Simulation summary

cubic ZrRuMnAl [F-43m]; MACE-MPA-0 (machine-learned potential); aggregate compressional wave velocity V_P: 5.899 km/s; polycrystalline shear wave velocity: 3.342 km/s; Debye temperature from elastic wave velocities: 442.6 K
monoclinic C₂H₇ClN₄O₅ [P2₁/c]; TASK; calculated E_g^dir: 6.175 eV
rhombohedral Nb₆Fe₇ [R-3m], P = 4 GPa; GGA-PBEsol; ΔV/V_0: -1.853 %
orthorhombic Hf₂BAs [Cmcm]; PET-OMAD-S (machine-learned potential); formation energy per atom: -0.79 eV/atom
monoclinic InGaAlSe₃ [Cm]; r²SCAN (remark: doubtful: it includes the strain energy of another functional's geometry); formation energy per atom: -0.71 eV/atom
Sr2Mn3Sb2O2 [I4/mmm], no spin; MS-PBEl (remark: doubtful: it includes the strain energy of another functional's geometry); ΔE vs. FM start: 1332 meV per Mn atom
trigonal CaSnTeO₆ [P312], uniaxial [1-100] strain of +2%; r²SCAN; CBM effective mass: 0.42 m_0
cubic K₃AlF₆ (potassium hexafluoroaluminate) [Fm-3m], biaxial ε_∥ = -2%, (001) plane; evGW@r2SCAN; calculated E_g^dir: 12.02 eV
Si2SO3 [Cc], P1 order with 54% unlike pairs; GGA-PBEsol; formation energy per atom: -2.28 eV/atom
tetragonal Sr₄PbTe₅ [I4/mmm]; r²SCAN; calculated band gap: 1.72 eV
HfWMn4 [F-43m]; SevenNet-l3i5 (machine-learned potential); formation energy per atom: -0.16 eV/atom
tetragonal Pb₄MnSe₂Te₃ [I4mm], biaxial ε_∥ = -1.2%, (001) plane; WC (remark: not the ground state); net spin moment: 0.50 μB per atom
tetragonal HfOSe [P4/nmm], biaxial ε_∥ = -1.5%, (110) plane; HSE; length of lattice vector a: 3.603 Å; c-axis lattice parameter: 6.540 Å; ρ: 10.70 g cm⁻³; average nearest-neighbor distance: 2.378 Å; shortest bond length from Se to its first coordination sphere: 2.794 Å; maximum first-shell Se–neighbour separation r_max: 3.084 Å
trigonal ordered Si₀.₅Sn₀.₅ [P3m1], biaxial ε_∥ = -2.25%, (0001) plane; GFN1-xTB (tight binding); ΔE vs. the undeformed cell: 9.332 meV atom⁻¹; average in-plane normal stress (+ tensile, − compressive): -2.471 GPa
Ti7Te [Fm-3m], at 3 GPa; GGA-PBEsol; volume: 16.4 Å^3/atom
Ba2Pd6GaAs [R-3m]; r²SCAN; length of lattice vector a: 6.667 Å; c-axis lattice parameter: 17.08 Å; ρ: 8.015 g cm⁻³; average nearest-neighbor distance: 2.621 Å; shortest bond length from Ga to its first coordination sphere: 2.505 Å; maximum first-shell Ga–neighbour separation r_max: 2.505 Å
orthorhombic NaAgO₂ [Cmcm]; r2SCAN0; calculated E_g^dir: 3.455 eV
monoclinic ordered YGa₀.₅Al₀.₅N₂ [C2/m], uniaxial [010] strain of +1%; r²SCAN; hole effective mass m_h* harmonically averaged over directions: 0.564 m_0; ΔE vs. the undeformed cell: 0.512 meV atom⁻¹; uniaxial stress (+ tensile, − compressive): 1.285 GPa
tetragonal Co₄Pt₅Cu [P4/mmm]; r²SCAN; C13: 170.5 GPa; C33: 311.2 GPa; C44: 116.0 GPa; maximum atom-resolved spin moment: 2.200 Bohr magnetons; orbital magnetic moment of the most magnetic element: 0.100 Bohr magnetons; polycrystalline Poisson's ratio ν (Hill average): 0.319
ScCl3 [P21/c], at 8 GPa; PET-OMat-S+D3(BJ) (machine-learned potential); volume: 18.8 Å^3/atom [experimental value: ScCl3 (R-3) at ambient pressure: volume 26.11 Å³/atom (293 K, diffraction)]
orthorhombic PtNiCuAl [Pmmm]; PET-OMat-S (machine-learned potential); Hill-averaged shear modulus G_H: 79.61 GPa; Hill Young's modulus E_H: 208.0 GPa; polycrystalline Poisson's ratio ν (Hill average): 0.307; aggregate compressional wave velocity V_P: 5.074 km/s; polycrystalline shear wave velocity: 2.680 km/s; Debye temperature from elastic wave velocities: 380.4 K
orthorhombic ordered Zn₀.₅Cd₀.₅S₀.₂₅Se₀.₂₅Te₀.₅ [Amm2], biaxial ε_∥ = -0.8%, (001) plane; GGA-PBEsol; maximum first-shell S–neighbour separation r_max: 2.547 Å; strain perpendicular to the (001) plane: 1.020 %
trigonal Hf₂SnSSe₅ [P3m1]; LDA (remark: doubtful: it includes the strain energy of another functional's geometry); formation energy per atom: -1.04 eV/atom
monoclinic Hf₂ZrO [Cc], biaxial ε_∥ = -0.5%, (001) plane; HISS; electronic DOS in a window of about ±0.2 eV centered on the Fermi energy: 0.200 states/eV per atom; ΔE vs. the undeformed cell: 0.911 meV atom⁻¹; average in-plane normal stress (+ tensile, − compressive): -1.710 GPa
monoclinic Ca₂ZrSnS₆ [P2₁/c], biaxial ε_∥ = -0.8%, (001) plane; r²SCAN; maximum first-shell Zr–neighbour separation r_max: 2.564 Å; strain perpendicular to the (001) plane: 0.598 %
monoclinic Zr₂NiS₄ [Cm]; TPSS (remark: doubtful: the gap is so narrow that the bands may be crossed or inverted); calculated E_g^dir: 0.087 eV
trigonal Ta₂TiSi₃C₆ [P3m1], biaxial ε_∥ = +2%, (11-20) plane; r²SCAN; length of lattice vector a: 3.249 Å; c-axis lattice parameter: 16.55 Å; ρ: 6.310 g cm⁻³; average nearest-neighbor distance: 1.970 Å; shortest bond length from Ti to its first coordination sphere: 2.002 Å; maximum first-shell Ti–neighbour separation r_max: 2.166 Å
orthorhombic Pd₅AuBi₄ [Immm], P = 8 GPa; GGA-PBEsol; electronic DOS in a window of about ±0.2 eV centered on the Fermi energy: 0.421 states/eV per atom
triclinic AlBrI₂ [P-1], P = 8 GPa; SCAN0; calculated band gap: 2.44 eV
CO2 [Pbcn], at 8 GPa; DD-r2SCANH; calculated band gap: 11.57 eV
cubic Cs₂LiLuI₆ [Fm-3m]; HSE; calculated E_g^dir: 4.347 eV
hexagonal ordered YAs₀.₅Sb₀.₅ [P6₃/mmc]; PET-MAD-S 1.6 (machine-learned potential); volume: 27.6 Å^3/atom